Computed values

Crystal & Space group & System & Functional & Theoretical energy gap [eV] & measured \\
\hline
NaCl-type YSb & - & - & BLYP & 0.00 & - \\
MgO & - & at 6 GPa & HSE06@PBE & 6.85 & MgO (magnesia, Fm-3m) at ambient pressure: band gap = 7.8 eV \\
beta-HgS & F-43m & - & HSE06 & 0.43 & HgS (F-43m): optical gap = 0.54 eV (film, absorption edge from transmission and reflection) \\
AgCs$_2$SbCl$_6$ double perovskite & Fm$\bar{3}$m & +3.6% isotropic strain within the (111) plane & HSE06@PBE & 2.25 & - \\
delafossite GaCuO$_2$ & R$\bar{3}$m & +1.2% uniaxial deformation along [0001] & LDA & 0.83 & unstrained GaCuO2 (R-3m): band gap = 2.55 eV (powder, optical absorption) \\
Al$_2$GaSb$_2$As & I$\bar{4}$m2 & - & HSE06@PBE & 1.04 & - \\
Pb$_3$Se$_2$Te & P$\bar{3}$m1 & - & HSE06 & 0.84 & - \\
LaAuGe & P63mc & +1.5% biaxial strain in the (0001) plane & PBEsol & 0.00 & - \\
InN & - & uniaxial [0001] strain of +1%, laterally clamped & r2SCAN+rVV10 & 0.00 & unstrained InN (P63mc): band gap = 0.7 eV (approximate) \\
Be$_2$C & Fm$\bar{3}$m & - & PBE0@PBE & 2.54 & - \\
zinc-blende AlP & F-43m & -1% uniaxial strain along [111] & B3LYP & 2.89 & unstrained AlP (F-43m): band gap = 2.42 eV (298 K) \\
wurtzite CdSe & P63mc & - & LDA & 0.38 & band gap = 1.7 eV (hexagonal) \\
2H-SiC & P6$_3$mc & sheared by +2.25% between the [0001] and [11$\bar{2}$0] axes & GFN1-xTB (tight binding) & 2.68 & unstrained SiC (2H, P63mc): band gap = 3.2 eV \\
VTaC & P3m1 & - & PBEsol & 0.00 & - \\
ordered W$_{0.75}$Mo$_{0.25}$ & P4/mmm & - & r2SCAN & 0.00 & - \\
ordered YSc$_{0.5}$In$_{0.5}$N$_2$ & R$\bar{3}$m & - & HSE06 & 1.82 & - \\